Simulation summary

Ba2P (P-3m1); r2SCAN+rVV10; volume: 50.1 Å³/atom
tetragonal Ruddlesden-Popper Sr3Hf2O7 (I4/mmm); r2SCAN; volume: 14.7 Å³/atom
Al2TeSe (P-3m1); r2SCAN+D4; volume: 28.3 Å³/atom
lead palladium oxide (Imma); r2SCAN+rVV10; volume: 15.0 Å³/atom; vs lab value: volume = 15.05 Å³/atom (diffraction)